compound & symmetry & system & method & remark & result & measured \\
\hline
rhombohedral BaTiS$_3$ (barium titanium trisulfide) & R3m & - & SCAN & - & speed of sound (longitudinal, polycrystalline) 5.292 km/s; polycrystalline shear wave velocity 2.894 km/s; Debye temperature derived from elastic moduli 339.3 K & - \\
PbHgSeTe & P63mc & +2.4% biaxial strain in the (0001) plane & PBE+D3(BJ) & without LO-TO splitting & highest phonon wavenumber at q = 0 (without LO–TO splitting) 154 cm-1 & - \\
VSSe & - & two-dimensional (2D) nanosheet, lattice parameters set to MoSSe values & DFT-PBEsol & - & net magnetic moment μ 0.28 μB per atom & - \\
tetragonal La$_2$CoIn$_5$Ga$_5$ & I-4m2 & under biaxial strain of +1% in the (100) plane, other dimensions fixed & DFT-PBE & - & density of states within about 0.4 eV of the Fermi energy 0.405 states/eV per atom; strain-induced change in total energy 1.470 meV atom⁻¹; mean in-plane stress σ$_∥$ (positive = tensile) 0.911 GPa & - \\
zinc-blende FeN & F-43m & - & DFT-PBEsol & - & density of states within about 0.2 eV of the Fermi energy 0.644 states/eV per atom; Fermi-surface average of v$_F$ 3.715 10⁵ m/s & - \\
TiZrO4 & P21/m & - & DFT-PBE & - & formation energy -3.17 eV atom⁻¹ & TiZrO4 (alloy, Pbcn): formation enthalpy = -2024 kJ/mol (298 K, oxide-melt solution calorimetry) \\
Sn3Se4S2 & - & sheet & DFT-PBE & - & IP 6.25 eV & - \\
trigonal HfPtCl$_6$ & P312 & at a pressure of 3 GPa & DFT (LDA) & - & volume per atom 20.0 Å^3/atom & - \\